With PBE, we obtain for FeSbS (P21/c) a net moment of 0.00 μB per atom.
Calculations on tetragonal PbO (P4/nmm) with rev-vdW-DF2 yield a net moment of 0.00 μB per atom.
With r2SCAN+rVV10, we obtain for monoclinic RuK$_{2}$Br$_{6}$ (C2/m) a net moment of 0.00 μB per atom.
Calculations on orthorhombic WCsCl$_{4}$ (Cmcm) with r2SCAN+U yield a net moment of 0.00 μB per atom.
Calculations on arsenopyrite-type RuSbS with r²SCAN yield a net moment of 0.00 μB per atom.
With r²SCAN, we obtain for tetragonal Eu$_{2}$SeF$_{2}$ (I4/mmm) (remark: the magnetic order is undecided) a net moment of 2.80 μB per atom.
With r2SCAN+D4, we obtain for triclinic S$_{2}$O$_{3}$F$_{4}$ (P$\bar{1}$) a net moment of 0.00 μB per atom.
With r²SCAN, we obtain for monoclinic Zr$_{3}$Ca$_{2}$O$_{8}$ (C2/m) a net moment of 0.00 μB per atom.
Calculations on triclinic Cr$_{2}$Fe$_{3}$Cu$_{5}$S$_{10}$ (P1) with HSE06 yield a net moment of 0.00 μB per atom.
Calculations on trigonal GaLiCs$_{2}$F$_{6}$ (P$\bar{3}$m1) with r2SCAN+rVV10 yield a net moment of 0.00 μB per atom.
Calculations on hexagonal Pd$_{3}$Fe (P6$_{3}$/mmc) with r²SCAN yield a net moment of 1.07 μB per atom. Experiment gives Pd3Fe (Pm-3m) a saturation moment per atom of 1.1 μB (magnetic induction).
With PBE, we obtain for cubic AuRb (Pm$\bar{3}$m) a net moment of 0.00 μB per atom.
Calculations on monoclinic OsKCl$_{6}$ (C2/m) with r²SCAN yield a net moment of 0.00 μB per atom.
Calculations on monoclinic PbAsF$_{7}$ (C2/m) with r2SCAN+rVV10 yield a net moment of 0.00 μB per atom.
Calculations on monoclinic Li$_{3}$B$_{2}$Cl$_{9}$ (P2$_{1}$) with r²SCAN yield a net moment of 0.00 μB per atom.
With r²SCAN, we obtain for cubic TiH$_{3}$ (Pm$\bar{3}$n) a net moment of 0.00 μB per atom.
Calculations on monoclinic AuLi$_{2}$Cl$_{3}$ (C2/m) with r2SCAN+rVV10 yield a net moment of 0.00 μB per atom.
Calculations on tetragonal CaSiB$_{3}$ (I4$_{1}$/amd) with r²SCAN yield a net moment of 0.00 μB per atom.
With r²SCAN, we obtain for hexagonal GaFeU (P$\bar{6}$2m) a net moment of 0.20 μB per atom.
With r²SCAN, we obtain for tetragonal Pt$_{4}$SrGe$_{4}$ (P4$_{2}$/nmc) a net moment of 0.00 μB per atom.
With r²SCAN, we obtain for NaPS3 (P21/m) a net moment of 0.00 μB per atom.
With r2SCAN+rVV10, we obtain for tetragonal MgRb$_{2}$I$_{4}$ (I4/mmm) a net moment of 0.00 μB per atom.
Calculations on AlB2-type ScB2 (P6/mmm) with r²SCAN yield a net moment of 0.00 μB per atom.
With PBE, we obtain for tetragonal MgRbAs (P4/nmm) a net moment of 0.00 μB per atom.